First-principles data

According to PET-OMat-S (machine-learned potential), Al2PBi in R3m has a volume of 26.6 Å³/atom.
At the GGA-PBEsol level, LiAgSb2Cl12 in R-3m (pressurized to 5 GPa) shows a volume of 26.9 Å³/atom.
At the SevenNet-l3i5 (machine-learned potential) level, Sn2LaSrO6 in R32 shows a volume of 14.5 Å³/atom.
When ZnS (4-layer polytype, P63mc) is measured, the volume is 19.81 Å³/atom (diffraction). According to PET-OMat-S (machine-learned potential), ZnS in P6_3mc (P63mc configuration 1 prior to optimization) has a volume of 20.2 Å³/atom.
According to r2SCAN meta-GGA, Ge2CO6 in C2 has a volume of 11.1 Å³/atom.
According to BLYP, Zn3CdO4 in Pm (+1.5% (001) biaxial strain) has a volume of 14.0 Å³/atom.
According to SevenNet-0 (machine-learned potential), NiPtCo2Si4 in Pm has a volume of 12.7 Å³/atom.
Measurements on unstrained TiO2 (P42/mnm) find a volume of 10.38 Å³/atom (diffraction). According to WC, rutile TiO2 in P42/mnm (+2.25% biaxial strain in the (001) plane) has a volume of 10.7 Å³/atom.
At the GGA-PBEsol level, Fe2Si3 in P-4c2 shows a volume of 11.7 Å³/atom.
According to rev-vdW-DF2, Pb2CdMgO4 in P4mm has a volume of 17.7 Å³/atom.
In experiments on SrGeO3 (C2/c), the volume is 15.91 Å³/atom (293 K, diffraction). At the GGA-PBE level, SrGeO3 in R32 shows a volume of 13.2 Å³/atom.
According to r2SCAN meta-GGA, Sn6Mn6Hf in P6/mmm (remark: doubtful) has a volume of 18.8 Å³/atom.